Computed values

DFT-HSE06 run on aluminum germanide Al6Ge5 (R-3c, #167) finished: computed largest eigenvalue gap in the neighborhood of the Fermi level = 0.853 eV, computed HOMO-LUMO gap = 0.853 eV
DD-RSH-CAM run on scandium gallium aluminum nitride ScGa2AlN4 (P-4m2, #115), neutral V_Sc defect, simulation box of 32 atoms finished: computed largest eigenvalue gap in the neighborhood of the Fermi level = 1.056 eV, computed HOMO-LUMO gap = 0.000 eV, total spin magnetic moment of the cell = 1 Bohr magnetons, largest local magnetic moment (spin contribution) = 0.194 Bohr magnetons
DD-r2SCANH run on strontium zirconium titanium oxide Sr2ZrTiO6 (C2/m, #12) finished: computed largest eigenvalue gap in the neighborhood of the Fermi level = 4.878 eV, computed HOMO-LUMO gap = 4.878 eV
LC-ωPBE run on Ge2ZrF8 (C2/m, #12), Cl_F defect (site 3 of 3), site fraction 1/32 (remark: doubtful: the cells may differ in a second way, such as a distortion that only some of them made, so their differences needn't come from the stated change) finished: computed largest eigenvalue gap in the neighborhood of the Fermi level = 11.05 eV, computed HOMO-LUMO gap = 11.05 eV
DD-r2SCANH run on Cs2MgSnTe4 (I-42m) finished: computed largest eigenvalue gap in the neighborhood of the Fermi level = 2.353 eV, computed HOMO-LUMO gap = 2.353 eV
PBE0-1/3 run on Na2SiTeO6 (R3), neutral Si-on-Te antisite, 40-atom cell finished: computed largest eigenvalue gap in the neighborhood of the Fermi level = 4.716 eV, computed HOMO-LUMO gap = 4.716 eV, total spin magnetic moment of the cell = 2 Bohr magnetons, largest local magnetic moment (spin contribution) = 0.502 Bohr magnetons
DFT-HSE06 run on magnesium mercury zinc sulfide MgHg2Zn2S5 (R3m, #160), neutral O_i defect, simulation box of 30 atoms finished: computed largest eigenvalue gap in the neighborhood of the Fermi level = 1.744 eV, computed HOMO-LUMO gap = 1.744 eV
DFT-HSE06 run on Ag2CdSiS2Se2 (C2) finished: computed largest eigenvalue gap in the neighborhood of the Fermi level = 1.711 eV, computed HOMO-LUMO gap = 1.711 eV
DFT-r2SCAN run on zirconium germanate (C2/c, #15), Ta_Zr defect, site fraction 1/4 finished: computed largest eigenvalue gap in the neighborhood of the Fermi level = 3.534 eV, computed HOMO-LUMO gap = 0.702 eV
B3PW91 run on orthorhombic lanthanum gallate (Pnma, #62), Y_La defect, dopant: Y, 25% finished: computed largest eigenvalue gap in the neighborhood of the Fermi level = 5.719 eV, computed HOMO-LUMO gap = 5.719 eV [experiment: undoped LaGaO3 (Pnma): band gap 4.4 eV]
DFT-HSE06 run on Sr2FeO3F (I4mm, #107), neutral V_Sr defect (next to 4 F and 5 O), simulation box of 28 atoms finished: computed largest eigenvalue gap in the neighborhood of the Fermi level = 1.774 eV, computed HOMO-LUMO gap = 1.774 eV, total spin magnetic moment of the cell = 2 Bohr magnetons, largest local magnetic moment (spin contribution) = 3.950 Bohr magnetons
B3LYP run on scandium aluminum nitride ScAl2N3 (Cm, #8), neutral Al_Sc defect (site 2 of 2), simulation box of 36 atoms finished: computed largest eigenvalue gap in the neighborhood of the Fermi level = 5.317 eV, computed HOMO-LUMO gap = 5.317 eV
DFT-HSE06 run on lithium lutetium bromide Li3LuBr6 (C2, #5), neutral O_i defect, simulation box of 50 atoms finished: computed largest eigenvalue gap in the neighborhood of the Fermi level = 4.285 eV, computed HOMO-LUMO gap = 4.285 eV
DD-r2SCANH run on BaSr2AlO4F (I4/mcm, #140), Zn_Al defect, site fraction 1/4 (remark: doubtful: the run may have ended in a false, metastable or unconverged electronic or spin state) finished: computed largest eigenvalue gap in the neighborhood of the Fermi level = 5.787 eV, computed HOMO-LUMO gap = 0.000 eV
PBEsol+U run on barium lanthanum palladium oxide BaLa2PdO5 (P4/mbm, #127), In_Pd defect, site fraction 1/4 (remark: doubtful) finished: computed largest eigenvalue gap in the neighborhood of the Fermi level = 1.621 eV
LC-ωPBE run on Mg3Cd3Zn2O8 (Amm2), neutral Zn-on-Cd antisite (site 1 of 2), 32-atom cell finished: computed largest eigenvalue gap in the neighborhood of the Fermi level = 7.170 eV, computed HOMO-LUMO gap = 7.170 eV